Calculated properties

Q: What does DFT-HSE06 give for a neutral V_Se center (next to 3 Ge) in Ge2SbSe3 [P-1] (periodic cell with 36 atoms)?
A: The density of states within about 0.4 eV of the Fermi level is 0.160 states/eV per atom.

Q: What does M08-HX give for a P_V center in zircon scandium vanadate (1 out of 6)?
A: The calculated widest gap near the Fermi level is 7.801 eV and the calculated gap between filled and empty levels is 7.801 eV.
Measurements on undoped ScVO4 (I41/amd) find an optical gap of 3.49 eV (77 K, lowest band of the luminescence excitation spectrum).